According to PBEsol, GST-124 (GeSb₂Te₄) [R3̄m] (biaxially strained by +1.5% in the (101̄0) plane) has a volume of 29 Å³ per atom.
According to r2SCAN, stishovite (silicon dioxide) (+2.4% [110] uniaxial strain) has a volume of 8 Å³ per atom. When unstrained SiO2 (P42/mnm) is measured, the volume is 7.77 Å³/atom (300 K, diffraction).
At the PET-MAD-S 1.6 (machine-learned potential) level, La₃YO₆ [P3m1] (biaxially strained by +0.5% in the (0001) plane) shows a volume of 16 Å³ per atom.
According to r²SCAN+rVV10, InGaSe₂ [P3̄m1] has a volume of 27 Å³ per atom.
At the PBE level, InGa₂Al₂Sb₅ [R3m] shows a volume of 32 Å³ per atom.
At the revTPSS level, SrSnN₂ [P4/nmm] (at a pressure of 20 GPa) shows a volume of 15 Å³ per atom.
At the CHGNet 0.3.0+D3(BJ) (machine-learned potential) level, PbAl2ZrO6 [I-42m] (at 15 GPa) shows a volume of 10 Å³ per atom.
At the r2SCAN level, diantimony pentoxide (Sb₂O₅) [P2₁/c] (at a pressure of 10 GPa) shows a volume of 11 Å³ per atom. When Sb2O5 (C2/c) at ambient pressure is measured, the volume is 11.37 Å³/atom (diffraction).